First-principles data

Crystal & Symmetry & Method & Remark & Result & experiment \\
\hline
hexagonal TaSi$_{2}$ & - & optB88-vdW & - & cell length a 4.829 Å; lattice parameter c 6.601 Å & a = 4.773, c = 6.552 Å (CrSi2 type) \\
ZnWO4 & P2/c & r²SCAN & - & cell length a 4.677 Å; unit cell dimension b 5.726 Å; beta 90.53 degrees & a = 4.698, b = 5.722, c = 4.928 Å (powder XRD, on the paper's own axes) \\
strontianite (SrCO$_{3}$) & - & optB86b-vdW & - & cell length a 5.961 Å; unit cell dimension b 5.126 Å; lattice parameter c 8.412 Å & a = 5.997, b = 5.09, c = 8.358 Å (diffraction, on the paper's own axes) \\
Li3N & P6/mmm & r2SCAN+D3 & - & cell length a 3.574 Å; lattice parameter c 3.816 Å & a = 3.648, c = 3.875 Å (α) \\
ThOTe & P4/nmm & GGA-PBEsol & - & cell length a 4.103 Å; lattice parameter c 7.501 Å & a = 4.11, c = 7.52 Å \\
ThOSe & P4/nmm & RPBE & - & cell length a 4.060 Å; lattice parameter c 7.177 Å & a = 4.018, c = 7.02 Å (100 K, diffraction) \\
Rb3Ta2AsS11 & Cc & r2SCANh & - & cell length a 14.598 Å; unit cell dimension b 13.123 Å; lattice parameter c 9.736 Å; beta 98.69 degrees & - \\
EuGe2-type SrGe$_{2}$ & - & vdW-DF2 & - & cell length a 4.307 Å; lattice parameter c 5.288 Å & a = 4.104, c = 5.165 Å (diffraction) \\
indium aluminum phosphide (InAlP$_{2}$) & I$\bar{4}$2d & HSEsol & - & cell length a 5.647 Å; lattice parameter c 11.257 Å & - \\
A15 Nb3Sn & Pm-3n & LDA & - & cell length a 5.221 Å & a = 5.29 Å (beta-W type, 75.1 at.% Nb) \\
rhombohedral B$_{4}$C & - & r2SCAN0 & - & cell length a 5.614 Å; lattice parameter c 12.019 Å & a = 5.61, c = 12.14 Å (hR15) \\
δ-NbN & - & LDA & - & cell length a 4.356 Å & a = 4.37 Å (NaCl type) \\
LaAu intermetallic & Pnma & rev-vdW-DF2 & - & cell length a 7.543 Å; unit cell dimension b 4.859 Å; lattice parameter c 5.928 Å & a = 7.605 Å (single crystal, 295 K, single-crystal X-ray diffraction, on the paper's own axes) \\
zinc-blende GaAs & F$\bar{4}$3m & rev-vdW-DF2 & - & cell length a 5.713 Å & a = 5.653 Å (cubic zinc blende, XRD peak at bulk reference position) \\
CdSiP$_{2}$ chalcopyrite & - & r2SCANh & - & cell length a 5.686 Å; lattice parameter c 10.465 Å & a = 5.678 Å \\
orthorhombic GaLiSe$_{2}$ & - & revPBE & - & cell length a 7.031 Å; unit cell dimension b 8.452 Å; lattice parameter c 6.729 Å & a = 6.832, b = 8.237, c = 6.535 Å (diffraction, on the paper's own axes) \\
Ru$_4$PrP$_{12}$ & Im$\bar{3}$ & r²SCAN & - & cell length a 8.079 Å & a = 8.042 Å (filled skutterudite, 300 K, synchrotron diffraction) \\
rock-salt TiN & Fm-3m & GGA-PBE & - & cell length a 4.247 Å & a = 4.238 Å (rocksalt) \\
B1 LiCl & - & GGA-PBEsol & - & cell length a 5.063 Å & a = 5.13 Å (rock-salt (B1), 298 K) \\
Heusler AlZrNi$_{2}$ & - & revTPSS & - & cell length a 6.062 Å & a = 6.12 Å \\
silver tin selenide (Ag$_{8}$SnSe$_{6}$) & Pmn2$_{1}$ & HSEsol & it relaxed far from the starting structure & cell length a 7.922 Å; unit cell dimension b 7.764 Å; lattice parameter c 10.926 Å & a = 11.07 Å (β', 298 K, on the paper's own axes) \\
KSi2P3 & C2/c & HSE06 & - & cell length a 10.143 Å; unit cell dimension b 10.143 Å; lattice parameter c 21.248 Å; beta 96.87 degrees & - \\
pseudowollastonite-type SrSiO$_{3}$ & - & rVV10 & - & cell length a 12.393 Å; unit cell dimension b 7.180 Å; lattice parameter c 10.994 Å; beta 111.49 degrees & a = 12.305, b = 7.129, c = 10.861 Å (single crystal, single-crystal diffraction, on the paper's own axes) \\
A15 V$_{3}$Ge & - & OFR2 & - & cell length a 4.717 Å & a = 4.769 Å (beta-W type (A15), X-ray diffraction) \\
PbSiO$_{3}$ & P2/c & MS2 & - & cell length a 11.198 Å; unit cell dimension b 7.034 Å; lattice parameter c 12.971 Å; beta 119.59 degrees & a = 11.195, b = 7.037 Å (single crystal, single-crystal X-ray diffraction, on the paper's own axes) \\
scheelite WCaO$_{4}$ & - & vdW-DF2 & - & cell length a 5.353 Å; lattice parameter c 11.669 Å & a = 5.24, c = 11.35 Å (scheelite, powder, XRD) \\
double perovskite WCa$_{3}$O$_{6}$ & - & vdW-DF3-opt2 & - & cell length a 5.515 Å; unit cell dimension b 5.812 Å; lattice parameter c 9.673 Å; beta 124.43 degrees & a = 5.54, b = 5.79 Å (powder XRD, on the paper's own axes) \\
Li3BO3 & P21/c & B3LYP & - & cell length a 3.275 Å; unit cell dimension b 9.152 Å; lattice parameter c 8.350 Å; beta 101.70 degrees & - \\
Cs$_{5}$P$_{5}$Se$_{12}$ & P$\bar{4}$ & r²SCAN & - & cell length a 14.173 Å; lattice parameter c 7.633 Å & a = 13.968, c = 7.546 Å (292 K, diffraction) \\
Li2PbGeS4 & I-42m & optB88-vdW & - & cell length a 6.528 Å; lattice parameter c 7.924 Å & a = 6.522, c = 7.76 Å \\
cesium cadmium telluride (Cs$_{2}$Cd$_{3}$Te$_{4}$) & Ibam & rVV10 & - & cell length a 6.817 Å; unit cell dimension b 13.313 Å; lattice parameter c 15.517 Å & a = 6.667, b = 13.01, c = 15.39 Å (diffraction, on the paper's own axes) \\
t-Te & - & GGA-PBEsol & - & cell length a 4.314 Å; lattice parameter c 5.955 Å & a = 4.45, c = 5.9 Å (hexagonal) \\